Calculated properties

With PET-MAD-S 1.6 (machine-learned potential), we obtain for Ti3VC2P2 in P3m1 a Hill shear modulus of 136.0 GPa, an isotropic Young's modulus in the Voigt–Reuss–Hill (VRH) scheme of 328.5 GPa, a C11 of 320.0 GPa, a C12 of 102.7 GPa, a C13 of 117.7 GPa and a C33 of 378.6 GPa.
With MACE-MPA-0 (machine-learned potential), we obtain for gadolinium scandate (GdScO3) in P2_1/m a Hill shear modulus of 42.25 GPa, an isotropic Young's modulus in the Voigt–Reuss–Hill (VRH) scheme of 106.9 GPa, a polycrystalline Poisson's ratio ν (Hill average) of 0.265, a polycrystalline longitudinal sound velocity of 4.835 km/s, a shear sound speed (polycrystalline) of 2.733 km/s and a Debye temperature (elastic) of 369.5 K. In the lab, GdScO3 (Pnma) shows a longitudinal speed of sound of 6.57 km/s (averaged as for a polycrystal, from the elastic constants) and a transverse speed of sound of 3.554 km/s.